BN (P-6m2), +2% biaxial strain in the (0001) plane by GW (G0W0@PBEsol) -> calculated minimum direct band gap 5.883 eV [experimental value: BN (hexagonal (h-BN), P63/mmc): smallest direct gap = 6.4 eV (film, 300 K, photocurrent spectroscopy)]
In<sub>5</sub>Al<sub>2</sub>NAs<sub>6</sub> (Imm2) by PBE0 -> calculated minimum direct band gap 1.001 eV
ScInN<sub>2</sub> (P3m1), (0001) biaxial strain, ε = +1.5% by DFT-r2SCAN -> calculated minimum direct band gap 1.755 eV
CdZnO2 (P3m1), at 20 GPa by r²SCAN+D3(BJ) -> calculated minimum direct band gap 0.400 eV
Bi<sub>2</sub>Te<sub>3</sub> (bismuth telluride), atomically thin sheet by DFT-HSE06 -> calculated minimum direct band gap 1.754 eV
ScPb<sub>2</sub>NbO<sub>6</sub> (Amm2) by r²SCAN0 -> calculated minimum direct band gap 4.899 eV [experimental value: ScPb2NbO6 (alloy, Pm-3m): band gap = 3.2 eV (optical absorption edge)]
Li<sub>3</sub>As<sub>2</sub>SbO<sub>6</sub> (C2/m) by DFT-r2SCAN -> calculated minimum direct band gap 0.864 eV
In2AlAsSb2 (P3m1), +3% biaxial strain in the (0001) plane by DFT-HSE06 -> calculated minimum direct band gap 0.208 eV
Al3GaP4 (P-43m) by TPSS -> calculated minimum direct band gap 1.683 eV
Mo<sub>4</sub>SSe<sub>7</sub> (Pm), [100] axis strained uniaxially by -1% by PBE0@PBE -> calculated minimum direct band gap 2.387 eV
Al<sub>6</sub>S<sub>7</sub> (P2<sub>1</sub>/m) by DFT-HSE06 (remark: doubtful: the step to a band edge, which was taken from another method's bands, may not hold here) -> calculated minimum direct band gap 0.672 eV
WSSe (R3m), at p = 3 GPa by GFN1-xTB (tight binding) -> calculated minimum direct band gap 2.238 eV [experimental value: WSSe (alloy, P63/mmc): optical gap = 1.77 eV (1 layer, micro-photoluminescence peak)]
Sn<sub>4</sub>S<sub>5</sub>Se<sub>3</sub> (Cm), under uniaxial strain of +1.6% in the [100] direction, other dimensions fixed by HSE06@PBE -> calculated minimum direct band gap 1.230 eV [experimental value: unstrained SnS1.25Se0.75 (alloy, P-3m1): optical gap = 1.71 eV (300 K, piezoreflectance)]
W<sub>3</sub>MoO<sub>12</sub> (P4/mmm) by HSE06@PBE -> calculated minimum direct band gap 1.856 eV
Al4TeSSe2, 2D form by DFT-r2SCAN -> calculated minimum direct band gap 1.822 eV
BiSb<sub>5</sub>Se<sub>3</sub>Te<sub>6</sub>, atomically thin sheet, +1.5% uniaxial strain along the shortest lattice vector by PBE0@PBE -> calculated minimum direct band gap 1.708 eV
Sc<sub>2</sub>TiSiO<sub>7</sub> (Cm) by DFT-PBE -> calculated minimum direct band gap 4.061 eV
W<sub>3</sub>MoSe<sub>4</sub>Te<sub>4</sub> (Cm), +1.6% equibiaxial strain in (100), other strain components zero by HSE06@PBE -> calculated minimum direct band gap 1.271 eV
HfPtS<sub>2</sub>Se<sub>2</sub> (Imm2) by DFT-PBEsol -> calculated minimum direct band gap 0.321 eV
MgZnSSe (P3m1) by HSE06@PBE -> calculated minimum direct band gap 2.836 eV
CuAuClI (Pmm2) by PBE+D3(BJ) -> calculated minimum direct band gap 0.202 eV
BaCl<sub>2</sub> (barium chloride) (P-62m) by GW (G0W0@PBE) -> calculated minimum direct band gap 6.762 eV
Zn<sub>2</sub>SSe (P-4m2) by HSEsol -> calculated minimum direct band gap 2.494 eV
SiGe<sub>3</sub> (P-6m2) by B3PW91 -> calculated minimum direct band gap 1.373 eV
wurtzite AlAs (P63mc) by HSE06@PBE -> calculated minimum direct band gap 2.485 eV [experimental value: AlAs (F-43m): smallest direct gap = 3.13 eV (Gamma-Gamma)]
thortveitite-type magnesium pyroarsenate (C2/m), [100] axis strained uniaxially by +2% by HSE06@PBE -> calculated minimum direct band gap 4.907 eV
o-hafnium oxide (Pca2<sub>1</sub>) by GW (G0W0@PBEsol) -> calculated minimum direct band gap 6.338 eV [experimental value: HfO2 (phase not stated): smallest direct gap = 5.9 eV]
Sn<sub>2</sub>SSe<sub>3</sub> (P3m1) by GW (G0W0@PBE) -> calculated minimum direct band gap 1.394 eV
Mg2SnSiO6 (R3), on the lattice of Mg2SnGeO6 by DFT-PBE -> calculated minimum direct band gap 3.451 eV
Li<sub>3</sub>N (lithium nitride) (P6/mmm), [0001] axis strained uniaxially by -1% by HSE06@PBE -> calculated minimum direct band gap 2.377 eV
InAl<sub>2</sub>P<sub>3</sub> (I-4m2), in the InAl<sub>2</sub>As<sub>3</sub> lattice by GW (G0W0@PBE) -> calculated minimum direct band gap 2.282 eV
Ge<sub>4</sub>Si<sub>3</sub> (R3m) by DFT-PBEsol -> calculated minimum direct band gap 0.674 eV